Calculated properties

tetragonal Cs2MgMnCl6 [I4/mmm, No. 139] was studied in HSE12, where its computed largest Eg near the Fermi energy equals 5.294 eV, its computed occupied-unoccupied gap equals 5.294 eV and its highest spin moment of any atom equals 4.669 Bohr magnetons.

Within SOGGA, Fe9S8 [Fm-3m] (remark: doubtful) is found to have a magnetic moment of 0.48 μB/atom.

tetragonal yttrium dicarbide [I4/mmm, No. 139] was studied in LDA, where its density of states N(E) averaged over approximately EF ± 0.4 eV equals 0.267 states/eV per atom.

O on the F site (2-fold site) in monoclinic Zn2SiF8 [C2/m, No. 12] (on 1 of 24 sublattice sites) was studied in HSE06 (remark: doubtful), where its computed largest Eg near the Fermi energy equals 3.510 eV.

Within AM05, Ga on the Sn site (3-fold site) in rhombohedral SnSTe [R3m, No. 160] (on 1 of 8 sublattice sites) (remark: doubtful: it includes the strain energy of another functional's geometry) is found to have a substitution energy of -0.08 eV.

tetragonal YPdBC [P4/nmm, No. 129] was studied in PBEsol, where its density of states N(E) averaged over approximately EF ± 0.4 eV equals 0.210 states/eV per atom.

Ag3PtF7 [Cm] was studied in HSE06, where its computed largest Eg near the Fermi energy equals 2.776 eV and its computed occupied-unoccupied gap equals 2.776 eV.

Ga on the Sn site in tetragonal Mg2SnSiP4 [I-4, No. 82] (on 1 of 8 sublattice sites) was studied in HSE06, where its computed largest Eg near the Fermi energy equals 2.231 eV and its computed occupied-unoccupied gap equals 0.000 eV.

Within HSE06, the (010) monoclinic Ga2SSe2 surface [Cm, No. 8] (9.4 Å thick film) is found to have a mean nearest-neighbour distance of 2.297 Å, a film thickness (nucleus to nucleus) of 9.535 Å and a shortest nearest-neighbor distance of 2.172 Å.

Within HSE06, Ge on the Al site in trigonal silver aluminum sulfide (AgAlS2) [P3m1, No. 156] (doped with 11.1% germanium) (remark: doubtful) is found to have a computed largest Eg near the Fermi energy of 1.252 eV. When undoped AgAlS2 (I-42d) is measured, the band gap is 3.13 eV (single crystal, room-temperature gap).

Se on the I site in tetragonal AgFeI4 [I-4, No. 82] (doped with 12.5% selenium) was studied in PBEsol (remark: not the ground state), where its unit-cell edge length a equals 6.054 Å, its c equals 11.18 Å, its mean distance between the dopant and its 2 nearest neighbours equals 2.365 Å and its volume change per atom equals -6.979 %.

A neutral C interstitial defect in tetragonal MgAg2Sn [P4/mmm, No. 123] (cell size N_atoms = 32) was studied in HSE06, where its density of states N(E) averaged over approximately EF ± 0.4 eV equals 0.268 states/eV per atom.

Within BEEF-vdW, 1T-tantalum diselenide [P-3m1, No. 164] is found to have a density of states N(E) averaged over approximately EF ± 0.4 eV of 0.509 states/eV per atom.

CaSnO3 [Cmcm] was studied in B3LYP, where its Voigt–Reuss–Hill shear modulus equals 68.80 GPa, its Hill-averaged Young's modulus equals 176.8 GPa, its ν_VRH equals 0.285, its longitudinal sound speed in the polycrystalline material equals 6.457 km s⁻¹, its S-wave velocity of the polycrystalline material equals 3.541 km s⁻¹ and its θD from elastic constants equals 506.2 K. As measured, CaSnO3 (Pnma) has a shear modulus of 89.3 GPa (powder, ultrasonic interferometry). As measured, CaSnO3 (orthorhombic, Pnma) has a longitudinal speed of sound of 6.97 km/s (polycrystal). As measured, CaSnO3 (perovskite structure, Pnma) has a transverse speed of sound of 3.87 km/s (polycrystal).

La substituting for Nb (next to 5 Au and 9 Nb) in Nb3Au2 [I4/mmm] (1 in 15) was studied in HSE06, where its density of states N(E) averaged over approximately EF ± 0.4 eV equals 0.538 states/eV per atom.

the (11-20) rhombohedral Pb4SnSSe4 surface [R3m, No. 160] (6.4 Å thick film) was studied in PBEsol, where its electron affinity (EA) equals 3.99 eV.